DFT results

| Crystal | Symmetry | experimental value | Functional | Computed band gap [eV] |
|---|---|---|---|---|
| BiInP2S6 | R3 | - | G0W0 with spin-orbit coupling | 2.22 |
| ZrNiS2 | P3m1, trigonal | - | HSE06 | 0.51 |
| indium sulfide (In2S3) | Cm, monoclinic | In2S3 (beta, tetragonal, I41/amd): band gap = 2.0 eV (single crystal, optical absorption) | HSE06 | 2.17 |
| ZnMnTi2O6 | R3 | - | r2SCAN+U | 2.28 |
| Sr2HfZrSe2S4 | P21/c | - | r2SCANh | 1.92 |
| PtCa2O4 | Pbca, orthorhombic | - | HSE06 | 2.41 |
| SnSc2N | P63/mmc, hexagonal | - | r2SCAN | 0.00 |
| Rb3Hf3Ge3TaO16 | R3m, rhombohedral | - | r2SCANh | 5.35 |
| SiSF8 | R3m | - | HSE06 | 7.13 |
| GaSe2 | P21/c, monoclinic | - | HSE06 | 1.17 |
| CaGe5P6Se17S | Pc | - | HSE06 | 2.33 |
| Bi2NbRb7Sb2 | P21, monoclinic | - | HSE06 | 1.35 |